Calculated properties

- chalcopyrite AgGaSe2 (space group I-42d): r2SCAN meta-GGA mean atomic volume 25 Å³/atom; vs measured: volume = 24.26 Å³/atom (diffraction)
- Sc3Pt2Al (space group Immm), -1% biaxial strain in the (001) plane: HSE06 hybrid DFT mean atomic volume 19 Å³/atom
- Rb2NaLiZn2O4 (space group Cm): MACE-MPA-0 (machine-learned potential) mean atomic volume 16 Å³/atom
- ordered In0.5Ga0.5Te (space group R-3m): HSE06 hybrid DFT mean atomic volume 28 Å³/atom
- Ti4NO (space group P2/m): HSE06 hybrid DFT mean atomic volume 12 Å³/atom
- WSi3C4 (space group Amm2): DFT (PBEsol) mean atomic volume 11 Å³/atom
- MgY3N (space group Pm-3m), -1.5% biaxial strain in the (001) plane: r2SCAN meta-GGA mean atomic volume 23 Å³/atom
- α-platinum(IV) oxide (space group P-3m1): r2SCAN+rVV10 mean atomic volume 11 Å³/atom
- lead titanium oxide (PbTiO3) (space group C2/m): DFT (PBEsol) mean atomic volume 14 Å³/atom; vs measured: PbTiO3 (P4mm): volume = 12.68 Å³/atom (298 K, diffraction)
- GeSi8C (space group R3m): r2SCAN+SOC mean atomic volume 18 Å³/atom
- CrCu4In (space group F-43m): DFT (PBEsol) mean atomic volume 13 Å³/atom
- Hf3TiCN2 (space group I4mm): DFT (PBEsol) mean atomic volume 13 Å³/atom